DFT results

1. Ba3FeTa2O9 (space group P-3m1): CHGNet 0.3.0 (machine-learned potential) average volume per atom 14.3 Å³/atom
2. CIN (space group Pmmn), under an applied pressure of 1.5 GPa: PET-OMat-S+D3(BJ) (machine-learned potential) (remark: doubtful: it relaxed to a cell whose proportions differ from the given one's by over 8%) average volume per atom 22.5 Å³/atom
3. PbHg3Te4 (space group Pm): r2SCAN meta-GGA average volume per atom 38.6 Å³/atom
4. CoRu2Cu (space group P4/mmm): r2SCAN+rVV10 (remark: doubtful) average volume per atom 12.4 Å³/atom
5. WNiCoCu (space group F-43m): MACE-MPA-0 (machine-learned potential) average volume per atom 12.4 Å³/atom
6. CoPd2PtTe6 (space group R-3): r2SCAN+rVV10 average volume per atom 22.8 Å³/atom
7. Li2CuSbS4 (space group Pc), +1% biaxial strain parallel to (001): GGA-PBEsol average volume per atom 21.0 Å³/atom
8. PdTe5 (space group C2/m), -2% biaxial strain parallel to (001): r2SCAN meta-GGA average volume per atom 29.2 Å³/atom
9. CsKIn2F6 (space group R3), +0.8% biaxial strain parallel to (10-10): GGA-PBEsol average volume per atom 19.5 Å³/atom
10. β-TeO2 (space group Pbca), at 8 GPa: r2SCAN+D3(BJ) (remark: doubtful: it relaxed to a cell whose proportions differ from the given one's by over 8%) average volume per atom 13.0 Å³/atom; vs experimental value: TeO2 (Pbca) at ambient pressure: volume 15.36 Å³/atom (diffraction)
11. Pb2H3Cl (space group P-3m1): PET-OMat-S (machine-learned potential) average volume per atom 17.1 Å³/atom
12. Cu3Se2 (space group R32), under an applied pressure of 8 GPa: r2SCAN meta-GGA average volume per atom 15.5 Å³/atom; vs experimental value: Cu3Se2 (P-421m) at ambient pressure: volume 17.56 Å³/atom (diffraction)
13. CsFeO2 (space group Fd-3m): MACE-MPA-0 (machine-learned potential) (remark: not the ground state) average volume per atom 21.2 Å³/atom
14. LiYI4 (space group P2_1/m): r2SCAN+D3(BJ) average volume per atom 37.8 Å³/atom
15. Mg3Cd4Se7 (space group R3m): HSE06 hybrid DFT average volume per atom 27.9 Å³/atom
16. InGa2TeSe2 (space group P3m1): HSE06+D3 average volume per atom 28.7 Å³/atom
17. BaCa5O6 (space group C2/m), +3% biaxial strain parallel to (001): r2SCAN meta-GGA average volume per atom 15.7 Å³/atom
18. CH6F6N3As (space group R-3m): HSE06+D3 average volume per atom 9.7 Å³/atom
19. TiCu3Al8 (space group C222), under an applied pressure of 12 GPa: r2SCAN meta-GGA average volume per atom 14.0 Å³/atom
20. AgNiCuAl (space group Pmmm): DFT-LDA average volume per atom 12.5 Å³/atom
21. MgCdTe2 (space group Amm2): HSE06 hybrid DFT average volume per atom 35.2 Å³/atom
22. MnNiPt6 (space group I4/mmm): GGA-PBEsol average volume per atom 14.1 Å³/atom
23. CuPo (space group F-43m): PBEsol+SOC average volume per atom 27.3 Å³/atom
24. Hg5S4Te (space group I-4): MACE-MPA-0 (machine-learned potential) average volume per atom 29.0 Å³/atom